DFT results

PBEsol run on Mo2B (dimolybdenum boride) (No. 162) finished: atomic volume = 13 Å³ per atom [experimental value: Mo2B (I4/mcm): volume = 12.15 Å³/atom (diffraction)]
PBEsol run on AgInGa2 (Pmm2) finished: atomic volume = 19 Å³ per atom
r2SCAN run on Zn2Mg2SeTe3 (No. 115) finished: atomic volume = 29 Å³ per atom
MACE-MPA-0+D3(BJ) (machine-learned potential) run on Cd5Se2Te3 (No. 160) finished: atomic volume = 33 Å³ per atom
LDA run on V2TiSi2C5 (No. 156) finished: atomic volume = 11 Å³ per atom
MACE-MPA-0 (machine-learned potential) run on LiLu2AuO2Te2 (P-4m2) finished: atomic volume = 19 Å³ per atom
PET-OMat-S (machine-learned potential) run on scheelite zirconium germanate finished: atomic volume = 11 Å³ per atom [experimental value: volume = 10.41 Å³/atom (diffraction)]
HSE06 run on In3GaS3Se3 (R3), -3% biaxial strain in the (0001) plane finished: atomic volume = 22 Å³ per atom
r²SCAN+rVV10 run on Sn5Al6 (No. 167) finished: atomic volume = 25 Å³ per atom
rev-vdW-DF2 run on Li3PSe3S (No. 8) finished: atomic volume = 22 Å³ per atom
r²SCAN+D3(BJ) run on Mo2TiZrS8 (No. 8) finished: atomic volume = 19 Å³ per atom
rev-vdW-DF2 run on SnHf2SSe5 (No. 156), +0.8% uniaxial strain along [11-20] finished: atomic volume = 26 Å³ per atom
PET-OMat-S (machine-learned potential) run on AuNi2ZnN (No. 123) finished: atomic volume = 12 Å³ per atom
PBEsol run on MgCd4O5 (I-4), -1.5% uniaxial strain along [001] finished: atomic volume = 15 Å³ per atom
HSE06 run on Be2Zn3CdSe2Te4 (C2), -1% uniaxial strain along [100] finished: atomic volume = 26 Å³ per atom
BEEF-vdW run on Lu2MgO4 (No. 74) finished: atomic volume = 14 Å³ per atom